First-principles data

* Sr$_8$BiSb$_5$ (space group I$\bar{4}$), neutral interstitial O, 28-atom cell, chemical potentials of the pure elements: HSE (remark: doubtful: it includes the strain energy of another functional's geometry) energy of formation -2.89 eV
* ScCoGe (space group P$\bar{6}$2m): OFR2 N(E) within ~0.2 eV of E$_F$ 0.497 states/eV per atom
* 2H-TaS$_2$: rev-vdW-DF2 (remark: doubtful: the average over energy may be far from the value at the Fermi level itself, and can even change the other way) N(E) within ~0.2 eV of E$_F$ 0.792 states/eV per atom
* InGaAlP3 (space group Cmc21): HSE lattice constant a 3.953 Å, b-axis length 20.57 Å, lattice constant c 6.509 Å, crystallographic density D$_x$ 3.820 g/cm^3, ⟨d$_{NN}$⟩ 2.393 Å, smallest interatomic separation 2.359 Å
* EuCdSn (space group P6$_3$mc), (10$\bar{1}$0) slab, film 16.9 angstroms in thickness: r²SCAN (remark: doubtful: it includes the strain energy of another functional's geometry) γ$_{surf}$ 1.05 J/m^2
* Pd$_2$SnSe$_3$ (space group P$\bar{3}$m1), (0001) slab, film 10.0 angstroms in thickness: GGA-PBEsol γ$_{surf}$ 0.38 J/m^2
* NiAl2O4 (space group I41/amd), Be substituting for Al, 1 in 8: r²SCAN N(E) within ~0.4 eV of E$_F$ 0.324 states/eV per atom, spin polarisation in the vicinity of the Fermi level -100 %, net spin magnetisation per cell 9 Bohr magnetons, highest spin magnetic moment among all atomic sites 1.760 Bohr magnetons
* IrGe4 (space group P3121), Ta substituting for Ge (site 2 of 3), 1 in 24: HSE N(E) within ~0.4 eV of E$_F$ 0.169 states/eV per atom
* NpB$_2$C (space group R$\bar{3}$m): GGA-PBEsol N(E) within ~0.4 eV of E$_F$ 1.248 states/eV per atom, spin polarisation in the vicinity of the Fermi level 70.60 %, highest spin magnetic moment among all atomic sites 2.803 Bohr magnetons; vs lab value: ordered moment 0.3 μB (for Np, 4 K, 237Np Mössbauer spectroscopy)
* D03 WTa$_3$: MS2 N(E) within ~0.4 eV of E$_F$ 1.022 states/eV per atom
* ZrAgZn$_2$ (space group P4/mmm), W substitutional on Zr, on 1 of 8 sublattice sites: r²SCAN N(E) within ~0.4 eV of E$_F$ 0.475 states/eV per atom
* PdGeBi (space group C2/m): GGA-PBEsol enthalpy of formation -0.24 eV/atom
* K$_2$NaSbO$_4$ (space group I$\bar{4}$), (1 0 0) slab, film 15.3 angstroms in thickness: LDA (remark: doubtful: it includes the strain energy of another functional's geometry) γ$_{surf}$ 0.37 J/m^2
* MgMn2P2O8F2 (space group P1), neutral Mg-on-Mn antisite (site 1 of 2), 30-atom cell, from the pure elements: GGA-PBEsol energy of formation -2.90 eV
* elpasolite Rb$_2$NaVF$_6$, neutral F vacancy defect, 30 atoms/cell: GGA-PBEsol N(E) within ~0.4 eV of E$_F$ 0.416 states/eV per atom, spin polarisation in the vicinity of the Fermi level 99.98 %, net spin magnetisation per cell 7 Bohr magnetons, highest spin magnetic moment among all atomic sites 1.937 Bohr magnetons
* IrPtNi$_3$Al$_5$ (space group P4mm), (1 1 0) slab, film 4.1 angstroms in thickness: HSEsol workfunction 4.98 eV